- Ca2ScNbO6 [R3]: r²SCAN, of the electrons alone, at long wavelengths refractive index 2.098, birefringence 0.038
- La4Hf3O12 [R-3]: r²SCAN, of the electrons alone, at long wavelengths refractive index 2.159, birefringence 0.103
- tetragonal SrSnO3 [I4/mcm]: r²SCAN, of the electrons alone, at long wavelengths refractive index 1.989, birefringence 0.017
- Ca3Sc2Ti3O12 [Ia-3d]: r²SCAN, of the electrons alone, at long wavelengths refractive index 1.982, birefringence 0.000
- K2(N3)I [P4/mbm]: r²SCAN, of the electrons alone, at long wavelengths refractive index 1.661, birefringence 0.132
- NaAg2CoF6 [Fm-3m]: r²SCAN+U, of the electrons alone, at long wavelengths refractive index 1.676, birefringence 0.000
- K2Lu2SnO6 [Cmcm]: r²SCAN, of the electrons alone, at long wavelengths refractive index 1.795, birefringence 0.228
- xenotime-type lutetium phosphate: r²SCAN, of the electrons alone, at long wavelengths refractive index 1.781, birefringence 0.093 [lab value: refractive index = 1.675 (at 589 nm, in the basal plane)]
- Al2BP3O12 [P1]: r²SCAN, of the electrons alone, at long wavelengths refractive index 1.502, birefringence 0.008
- corundum-type gallium oxide: r²SCAN, of the electrons alone, at long wavelengths refractive index 2.001, birefringence 0.029 [lab value: Ga2O3 (R-3c): refractive index = 2.01 (film, 269 nm, at 633 nm, spectroscopic ellipsometry)]
- ordered Mg0.5Zn0.5Se2C2N2 [P-1]: r²SCAN, of the electrons alone, at long wavelengths refractive index 1.881, birefringence 0.362
- ordered Cd0.5Zn0.5Se2C2N2 [P1]: r²SCAN, of the electrons alone, at long wavelengths refractive index 1.761, birefringence 0.282
- Hg2Nb2O7 [P41212]: r²SCAN, of the electrons alone, at long wavelengths refractive index 2.598, birefringence 0.014
- LuPaO4 [P4/mmm]: r²SCAN, of the electrons alone, at long wavelengths refractive index 2.254, birefringence 0.110
- Li2Pb2Te3 [R-3m]: r²SCAN, of the electrons alone, at long wavelengths refractive index 3.540, birefringence 0.629
- potassium triselenide (K2Se3) [Cmc21]: r²SCAN, of the electrons alone refractive index 2.322, birefringence 0.832
- RbLiHfF6 [Pnma]: r²SCAN, of the electrons alone, at long wavelengths refractive index 1.425, birefringence 0.001
- PbP2O7 [P212121]: r²SCAN, of the electrons alone, at long wavelengths refractive index 1.805, birefringence 0.037
- TcSeS [F-43m]: r²SCAN, of the electrons alone refractive index 4.151, birefringence 0.000
- Sr2CaF6 [Immm]: r²SCAN, of the electrons alone, at long wavelengths refractive index 1.474, birefringence 0.001
- Sc2ZrO5 [P-1]: r²SCAN, of the electrons alone, at long wavelengths refractive index 2.132, birefringence 0.069
- SrBe2Br6 [C2/m]: r²SCAN, of the electrons alone refractive index 1.752, birefringence 0.071
- Na2BeZnP2 [Ibam]: r²SCAN, of the electrons alone refractive index 2.689
- GeSi2O6 [P21/c]: r²SCAN, of the electrons alone, at long wavelengths refractive index 1.594, birefringence 0.009